Calculations on the (11-20) surface of YAl2Si2 (P-3m1) (4.2 Å film) with WC (remark: doubtful: it includes the strain energy of another functional's geometry) yield a surface energy of 1.19 J/m2.
Calculations on a Hf-for-Ti substitution in a sheet of titanium diselenide (25% Hf doping) with PBE yield a work function of 5.35 eV.
With RPBE, we obtain for a Bi-for-Zn substitution in trigonal zinc germanium nitride (P3m1) (25% Bi doping) a computed gap between filled and empty levels of 0.000 eV.
Calculations on a sheet of monoclinic PdTa2S3Se3 (Cm) (2L) with vdW-DF2 yield a density of states within about 0.2 eV of the Fermi level of 0.128 states/eV per atom.
Calculations on tetragonal Ir-Rh-Al compound IrRhAl4 (I4/mmm) with PBE yield a density of states within about 0.4 eV of the Fermi level of 0.364 states/eV per atom.
With PBE, we obtain for an O-for-N substitution (next to 3 Ta and 3 W) in hexagonal tantalum tungsten nitride (Ta3WN4) (P-6m2) (25% O doping) a lattice constant a of 2.922 Å, a lattice constant c of 12.78 Å and a change in volume per atom of 9.402 %.
With PBE, we obtain for a (010) slab of monoclinic barium gold lead oxide (BaAu2PbO4) (C2/m) (5.7 Å thick film) a surface energy of 0.33 J/m2.
Calculations on the (11-20) surface of MgZn2O3 (P3m1) (6.4 Å film) with LDA yield a mean distance to the nearest neighbour of 1.882 Å, a distance between the film's outermost nuclei of 4.815 Å and a shortest distance between two atoms of 1.829 Å.
Calculations on Mn2IrPt (C2/m) with PBE (remark: not the ground state; doubtful: it includes the strain energy of another functional's geometry) yield an energy of formation of -0.13 eV/atom.
Calculations on hexagonal NaBi4O6I (P6/mmm) with PBEsol (remark: doubtful) yield a hole mass (harmonic mean over directions) of 1.427 m_e.
Calculations on an In-for-Ni substitution (site 1 of 2) in tetragonal iron nickel gallium nitride (FeNi5Ga2N2) (I4/mmm) (10% In doping) with PBE yield a lattice constant a of 5.530 Å, a lattice constant c of 7.572 Å, a mean distance from the doped site to its 2 nearest neighbours of 2.442 Å and a change in volume per atom of 6.239 %.
With PBE, we obtain for monoclinic SnGeSi2O8 (C2) a density of 3.195 g/cm³, a mean distance to the nearest neighbour of 1.674 Å, a lattice constant a of 7.291 Å, a lattice constant b of 7.273 Å, a lattice constant c of 7.360 Å and a β of the conventional cell of 90.03 °.
With LAK, we obtain for the neutral Mo vacancy in trigonal titanium niobium molybdenum nitride (Ti2NbMoN4) (P-3m1) (32-atom supercell, elemental reference states) (remark: doubtful: it includes the strain energy of another functional's geometry) a defect formation energy of 1.85 eV.
With PBE, we obtain for MgS (P63mc) a computed band gap of 3.38 eV.
With PBE, we obtain for a Br-for-S substitution in a sheet of molybdenum disulfide (1 out of 24) (remark: doubtful) a work function of 4.09 eV.
With PBEsol, we obtain for a (10-10) slab of C14 ZrMn2 (P63/mmc) (12.6 Å thick film) a work function of 3.62 eV.
With HSE06@PBE, we obtain for a (10-10) slab of wurtzite cadmium telluride (4.0 Å thick film) an ionization energy of 5.82 eV. Experimentally, CdTe (F-43m) has an ionisation energy of 5.9 eV (photoemission threshold).
With PBEsol, we obtain for tetragonal hafnium zirconium titanium nitride (Hf2ZrTi2N5) (I4/mmm) a density of states within about 0.2 eV of the Fermi level of 0.392 states/eV per atom.
Calculations on ilmenite potassium metaantimonate with MACE-MPA-0 (machine-learned potential) yield a volume of 16.0 Å³/atom. Experimentally, it has a volume of 15.11 Å³/atom (diffraction).
With PBEsol, we obtain for neutral interstitial C in monoclinic zirconium titanium nitride (Zr2TiN3) (P2/m) (24-atom supercell) a density of states within about 0.4 eV of the Fermi level of 0.335 states/eV per atom.
With HSEsol, we obtain for a sheet of CdI2-type tin diselenide (2L) a computed band gap of 1.26 eV. When bulk SnSe2 (P-3m1) is measured, the band gap is 1.02 eV.
Calculations on a C-for-N substitution (next to 3 Si and 1 Zn) in rhombohedral zinc silicon nitride (R3m) (1 out of 14) with PBEsol yield a lattice constant a of 3.050 Å, a lattice constant c of 15.54 Å, a mean distance from the doped site to its 4 nearest neighbours of 1.903 Å and a change in volume per atom of 0.061 %.
With PBE, we obtain for a (100) slab of tetragonal potassium lanthanum titanium oxide (KLaTi2O6) (I-42m) (10.9 Å thick film) a computed band gap of 2.41 eV.
With r2SCAN, we obtain for FeCo5 (Cm) a density of states within about 0.4 eV of the Fermi level of 0.861 states/eV per atom, a spin polarisation near the Fermi level of -70.93 % and a largest spin moment on one atom of 2.739 μB.
With PBE, we obtain for CoPtSi4 (R-3m) (remark: doubtful: it includes the strain energy of another functional's geometry) an energy of formation of -0.41 eV/atom.
With PBEsol, we obtain for Si4GeC3 (P-43m) a volume of 12.7 Å³/atom.
Calculations on hexagonal Pb6SiO8 (P63mc) with HSE06@PBE yield a computed widest gap near the Fermi level of 3.234 eV and a computed gap between filled and empty levels of 3.234 eV.
With MACE-MPA-0 (machine-learned potential), we obtain for a (11-20) slab of rhombohedral GaAlAsSb (R3m) (4.1 Å thick film) a surface energy of 0.46 J/m2.
Calculations on a (100) slab of tetragonal GeSi2C2Sn (I-4m2) (3.5 Å thick film) with PBEsol yield a surface energy of 0.93 J/m2.
With mBJ, we obtain for an In-for-Si substitution (site 2 of 2) in tetragonal Si5GeN8 (I-4) (10% In doping) a net spin moment of the cell of 1 μB and a largest spin moment on one atom of 0.115 μB.
Calculations on monoclinic vanadium niobium telluride (V2NbTe6) (C2/m) with PBEsol yield an energy of formation of -0.40 eV/atom.
With MACE-MPA-0 (machine-learned potential), we obtain for orthorhombic Si2CN4 (Aea2) a volume of 13.6 Å³/atom.